Simulation summary

[MACE-MPA-0+D3(BJ) (machine-learned potential)] Ge₂PbSiN₄O₂ [P1]: Debye temperature from elastic constants = 350.2 K
[PET-OMat-S (machine-learned potential)] Ni₃PdSiGe₃ [Pm]: K0 = 135 GPa
[HSE06] VNbO₄ [P2₁/c], neutral Nb vacancy defect, simulation box of 36 atoms: cell spin magnetic moment = 7 Bohr magnetons, largest atomic spin magnetic moment = 1.341 Bohr magnetons
[HSE06] ordered W₀.₅Mo₀.₅SSe [P3̄m1], substitutional Nb impurity at the W site, 1 in every 6 substituted (remark: doubtful): calculated largest gap near EF = 1.032 eV, cell spin magnetic moment = 0.497 Bohr magnetons, largest atomic spin magnetic moment = 0.141 Bohr magnetons [experiment: W0.5Mo0.5SSe (alloy, P63/mmc): optical gap 1.74 eV (nanostructure, UV-Vis absorbance)]
[PBE+D3] ordered Ga₀.₁₂₅Al₀.₈₇₅As [P4̄m2], substitutional Si impurity at the Al site (site 3 of 3), 1 in every 14 substituted (remark: doubtful): cell spin magnetic moment = 0.000 Bohr magnetons, largest atomic spin magnetic moment = 0.000 Bohr magnetons
[PBE+D4] B3 aluminum antimonide, neutral Sb vacancy defect, 54-atom supercell, Sb-rich conditions (remark: doubtful: it includes the strain energy of another functional's geometry): defect formation energy = 3.48 eV
[r2SCAN+D3(BJ)] ordered GaSe₀.₅S₀.₅ [P3m1], 2D sheet, 4 monolayers (remark: doubtful): IP = 5.99 eV
[LDA] TiAu2 [I4/mmm], (110) surface, 9.7 Å film: magnetization M = 0.00 μB per atom
[PET-OMat-S+D3(BJ) (machine-learned potential)] ScSb₃Se₄Te₂ [Cm], neutral Se vacancy defect (next to 3 Sb and 3 Sc), 30-atom supercell, elemental reference states: defect formation energy = 2.48 eV
[GFN1-xTB (tight binding)] NbW₂MoSe₈ [Pmm2]: N(E) within ~0.4 eV of EF = 0.300 states/eV per atom
[r²SCAN] ThWB₄ [Cmmm], substitutional Fe impurity at the W site, 1 in every 4 substituted: N(E) within ~0.4 eV of EF = 0.240 states/eV per atom, spin polarization P close to the Fermi level = -2.03 %, cell spin magnetic moment = 3.676 Bohr magnetons, largest atomic spin magnetic moment = 2.742 Bohr magnetons
[HSE06@PBE] CuPt-ordered Ga2PAs [R3m], (11-20) surface, 4.0 Å film: IP = 5.83 eV